First-principles data

At the AM05 level, MgCd3S2Se2 (R3m) shows a V/N of 26.2 Å^3/atom. According to hybrid DFT (HSE06), Ag1 Au5 Zn4 (#12) has a V/N of 16.3 Å^3/atom. At the DFT (LDA) level, At1 Te1 (#2) shows a V/N of 47.0 Å^3/atom. According to DFT (PBEsol), Al3 Ba2 Ge1 (#187) has a V/N of 29.0 Å^3/atom. According to DFT (LDA), Ge1 Sc2 Te1 (#194) has a V/N of 21.7 Å^3/atom. At the HSE06+D3(BJ) level, S2 Ta1 (#166) (ε_biax = -1.6% in the (0001) plane) shows a V/N of 17.9 Å^3/atom. In the lab, unstrained S2 Ta1 (Fmm2) shows a volume of 35.06 Å³/atom (diffraction). At the DFT (PBEsol) level, Ga2 Si1 (#12) shows a V/N of 16.8 Å^3/atom. According to BEEF-vdW, In1 O4 Sc1 Zn1 (#74) has a V/N of 12.9 Å^3/atom. At the DFT (LDA) level, ZrSnSe3Te (P3m1) shows a V/N of 25.5 Å^3/atom. At the DFT (r2SCAN) level, Al1 B1 Ga1 In1 N4 (#82) shows a V/N of 10.4 Å^3/atom. According to DFT (r2SCAN), Pd1 Sc1 Si1 (#189) has a V/N of 16.3 Å^3/atom. At the DFT (PBEsol) level, C5 Ge1 Si5 Sn1 (#156) shows a V/N of 12.5 Å^3/atom. According to PET-OMat-S (machine-learned potential), Al1 Ba1 Ge2 In1 (#156) has a V/N of 27.6 Å^3/atom. According to AM05, spinel CdGa2O4 (Fd-3m) has a V/N of 11.7 Å^3/atom. According to MACE-MPA-0 (machine-learned potential), Co1 Mn1 Rh1 Ta1 (#119) has a V/N of 14.0 Å^3/atom. At the PET-MAD-S 1.6 (machine-learned potential) level, akimotoite (MgSiO₃) (+1.5% uniaxial deformation along [11̄00]) shows a V/N of 8.8 Å^3/atom. When unstrained MgSiO3 (R-3) is measured, the volume is 8.75 Å³/atom (diffraction). According to r2SCAN+rVV10+SOC, Mg2 S1 Te4 Zn3 (#160) has a V/N of 28.3 Å^3/atom. At the DFT (PBEsol) level, In2 La6 N1 O1 (#225) shows a V/N of 25.5 Å^3/atom. According to DFT (r2SCAN), As1 Ba1 H1 Hg1 (#129) (ε_biax = -1% in the (001) plane) has a V/N of 23.0 Å^3/atom. At the DFT (r2SCAN) level, Al1 Hf1 Ni6 (#187) shows a V/N of 11.8 Å^3/atom. At the MS1 level, TaNbCN (P-6m2) shows a V/N of 11.1 Å^3/atom. According to DFT (PBEsol), Ba2YAg5S6 (C2/m) (+1% biaxial strain in the (010) plane) has a V/N of 22.4 Å^3/atom. According to hybrid DFT (HSE06), B3 C1 Mn8 (#89) has a V/N of 8.3 Å^3/atom. At the hybrid DFT (HSE06) level, C49 ZrSi₂ (under 3 GPa) shows a V/N of 16.2 Å^3/atom. Measurements on ZrSi2 (Cmcm) at ambient pressure find a volume of 16.79 Å³/atom (diffraction). According to HSE06+D3, As1 Cl1 Se1 (#156) has a V/N of 24.3 Å^3/atom. At the vdW-DF2 level, ZnInAsTe (R3m) shows a V/N of 32.5 Å^3/atom. According to DFT (PBEsol), Zr3VCN (Imm2) has a V/N of 15.0 Å^3/atom. At the DFT (PBEsol) level, Hg4 Mg1 Se4 Te2 Zn1 (#8) (under 8 GPa) shows a V/N of 23.3 Å^3/atom. At the DFT (PBEsol) level, gamma-Mg₂SiO₄ (ε_biax = +2% in the (110) plane) shows a V/N of 9.7 Å^3/atom. In experiments on unstrained Mg2SiO4 (Fd-3m), the volume is 9.36 Å³/atom (diffraction). At the hybrid DFT (HSE06) level, C2 N3 Ti2 W3 (#156) shows a V/N of 10.0 Å^3/atom. At the optB88-vdW level, Co1 Ni1 Ta4 (#97) shows a V/N of 15.6 Å^3/atom. According to HISS, C1 Nb1 Ru1 Zr1 (#187) has a V/N of 14.3 Å^3/atom.